DFT results

Formula, Symmetry, Method, Calculated E_CBM − E_VBM with spin-orbit coupling [eV], measured
tetragonal CuAlS2, I-42d, HSE, 3.13, "CuAlS2 (chalcopyrite, I-42d): band gap 3.49 eV (direct)"
tetragonal ZnGeP2, I-42d, dielectric-dependent hybrid r2SCAN, 1.90, "band gap 2.0 eV (single crystal, absorption edge and electroreflectance)"